Computed values

1. Mg2GeSiAs4 (space group I-4): LAK volume per atom 24.8 A^3/atom
2. rhombohedral Al2GaGe (space group R3m, no. 160): PET-OMat-S (machine-learned potential) bulk modulus K 58 GPa
3. monoclinic Cu2Na2Se4Zr (space group C2/m, no. 12): DFT-HSE06 electron effective mass m* 0.38 m₀
4. tetragonal Ag4ScZr (space group P4/mmm, no. 123): DFT-PBEsol volume per atom 18.1 A^3/atom
5. tetragonal MgPd6Sc (space group P4/mmm, no. 123): DFT-PBEsol heat of formation -0.66 eV/atom
6. rhombohedral CMgN2 (space group R-3m, no. 166), under 8 GPa: DFT-PBEsol harmonic average of the effective mass of holes over crystal directions 1.102 m₀
7. tetragonal Cu2VZn3 (space group P4/mmm, no. 123): DFT-r2SCAN ρ_0λ along c 12.73 10⁻¹⁶ Ω m²
8. Ge2BiSbSe5 (space group Cm), +0.5% uniaxial strain along [100]: GW (G0W0 from HSE06) theoretical direct band gap 0.575 eV
9. monoclinic TiW3 (space group P2/m, no. 10): MACE-MPA-0 (machine-learned potential) volume per atom 16.0 A^3/atom
10. triclinic AsCdGePPb (space group P1, no. 1): DFT (LDA) volume per atom 23.5 A^3/atom
11. tetragonal Fe2PSiY (space group I4mm, no. 107): DFT-HSE06 electronic DOS in a window of about ±0.2 eV centered on the Fermi energy 0.304 states/eV per atom
12. tetragonal CoFe2Ge (space group P4/mmm, no. 123): DFT-HSE06 magnetization M 2.01 μ_B/atom [expt.: CoFe2Ge (F-43m): saturation moment per atom = 1.35 μB (polycrystal, 5 K, SQUID magnetometry at 5 T)]
13. rhombohedral N2Nb3 (space group R-3c, no. 167): HISS+SOC electronic DOS in a window of about ±0.2 eV centered on the Fermi energy 0.369 states/eV per atom
14. orthorhombic AsF5N2 (space group Immm, no. 71): rVV10 G_H 7.20 GPa, Young's modulus E in the Hill approximation 18.50 GPa, Poisson's ratio (Voigt–Reuss–Hill average) 0.286
15. rhombohedral BaNiSn2 (space group R-3m, no. 166): DFT-r2SCAN bulk resistivity at room temperature 21.1 μΩ·cm
16. LiVTe2 (space group P63/mmc), -1% biaxial strain in the (0001) plane: B1WC theoretical VBM–CBM gap 1.07 eV
17. Ca3Ag2Zn2P4 (space group P-3m1): r²SCAN+SOC volume per atom 20.2 A^3/atom
18. GaTaO4 (space group F-43m): TM heat of formation -2.28 eV/atom
19. tetragonal Al2Co3Mg (space group P4/mmm, no. 123): PET-OMat-S (machine-learned potential) G_H 94.97 GPa, Young's modulus E in the Hill approximation 232.1 GPa, elastic constant C11 243.3 GPa, elastic constant C12 94.14 GPa, elastic constant C13 88.76 GPa, elastic constant C33 222.1 GPa
20. monoclinic C4Ti2V3 (space group C2/m, no. 12): GFN1-xTB (tight binding) volume per atom 9.7 A^3/atom
21. hexagonal CoMoN2 (space group P63mc, no. 186): DFT-r2SCAN (remark: doubtful) bulk modulus K 257 GPa
22. orthorhombic CoFe6Ni3 (space group Amm2, no. 38): EAM (force field) bulk modulus K 135 GPa
23. Rh4Ni (space group C2/m): DFT-r2SCAN (remark: doubtful) frequency of the highest optical mode at Γ in the computed cell 259.4 cm⁻¹
24. hexagonal SSeZr4 (space group P-6m2, no. 187): SOGGA (remark: doubtful: the average over energy may be far from the value at the Fermi level itself, and can even change the other way) electronic DOS in a window of about ±0.2 eV centered on the Fermi energy 0.528 states/eV per atom
25. trigonal Fe5In (space group P-3m1, no. 164): DFT (LDA) magnetization M 1.98 μ_B/atom
26. hcp Au (space group P63/mmc): optB86b-vdW (remark: without LO-TO splitting) highest phonon wavenumber at q = 0 (without LO–TO splitting) 145 cm⁻¹
27. hexagonal Ca5Mg (space group P-62m, no. 189): DFT-r2SCAN bulk resistivity at room temperature 34.5 μΩ·cm
28. orthorhombic CY3 (space group Immm, no. 71): DFT-HSE06 (remark: without LO-TO splitting) highest phonon wavenumber at q = 0 (without LO–TO splitting) 391 cm⁻¹
29. NaAg2InCl6 (space group R3), -4.5% biaxial strain in the (0001) plane: N12 mean clamped-ion dielectric constant 3.494, orientationally averaged refractive index in the long-wavelength limit 1.869
30. orthorhombic Cu3S2Te2V (space group Cmm2, no. 35): DFT-PBEsol heat of formation -0.42 eV/atom
31. rhombohedral Cu2MgSe2 (space group R-3m, no. 166): PET-OMAD-S (machine-learned potential) bulk modulus K 72 GPa
32. CdMg3Se2STe (space group Cm): DFT-r2SCAN (remark: without LO-TO splitting) highest phonon wavenumber at q = 0 (without LO–TO splitting) 306 cm⁻¹